[DFT-PBEsol] cubic perovskite potassium nickel trifluoride (Pm3̄m), Bi-for-Ni substitution, 1 in 6 (remark: doubtful: the moment doesn't fit the electron count, so bands are partly filled on this k-mesh): calculated widest gap in the density of states around E_F = 0.821 eV, calculated energy gap between occupied and unoccupied states = 0.000 eV [measured: undoped KNiF3 (cubic perovskite, Pm-3m): band gap 6.2 eV (approximate value)]
[rev-vdW-DF2] WMoO₆ (Pmn2₁): calculated widest gap in the density of states around E_F = 1.227 eV, calculated energy gap between occupied and unoccupied states = 1.227 eV
[hybrid DFT (HSE06)] Ga₄TeSe₃ (P3m1), As-for-Se substitution (site 2 of 3), 16.7% As (remark: doubtful: the step to a band edge, which was taken from another method's bands, may not hold here): calculated widest gap in the density of states around E_F = 0.371 eV
[DFT (r2SCAN)] ScInN₂ (P3m1): calculated widest gap in the density of states around E_F = 1.564 eV, calculated energy gap between occupied and unoccupied states = 1.564 eV
[DFT-PBE] Cd₄S₃Se (Pmm2), Al-for-Cd substitution (next to 4 S), 1 in 16: calculated widest gap in the density of states around E_F = 0.784 eV, calculated energy gap between occupied and unoccupied states = 0.000 eV
[HSE06@PBE] HfZr₃O₈ (Amm2), neutral O vacancy (site 5 of 6), 24-atom cell: calculated widest gap in the density of states around E_F = 3.714 eV, calculated energy gap between occupied and unoccupied states = 2.155 eV
[PBE0] Sc3Al2N5 (C2/m), neutral Al-on-Sc antisite (site 1 of 2), 30-atom cell: calculated widest gap in the density of states around E_F = 2.711 eV, calculated energy gap between occupied and unoccupied states = 2.711 eV
[DFT-PBEsol] GeSi2N4 (P21/m), Bi substituting for Si (site 2 of 2), 1 in 8: calculated widest gap in the density of states around E_F = 0.974 eV, calculated energy gap between occupied and unoccupied states = 0.000 eV
[DFT-PBE] delafossite CuRhO₂ (R3̄m), neutral O vacancy, under +3% of biaxial strain in the (0001) plane, 28-atom cell (remark: doubtful): calculated widest gap in the density of states around E_F = 0.688 eV [measured: CuRhO2 (R-3m): optical gap 1.9 eV (roughly, at an unstated temperature, by diffuse reflectance, on a powder)]
[DFT (r2SCAN)] Sc₂GaN₃ (Cmc2₁), Mg-for-Sc substitution, 1 in 12: calculated widest gap in the density of states around E_F = 1.647 eV, calculated energy gap between occupied and unoccupied states = 0.000 eV
[DFT-PBEsol] HfMoFe2Sb2 (R3m), Y substituting for Hf, 1 in 4: calculated widest gap in the density of states around E_F = 0.303 eV, calculated energy gap between occupied and unoccupied states = 0.000 eV
[DFT (LDA)] Mo2SSe3 (Imm2), neutral Mo vacancy (next to 2 S and 4 Se), 24-atom cell: calculated widest gap in the density of states around E_F = 0.306 eV, calculated energy gap between occupied and unoccupied states = 0.000 eV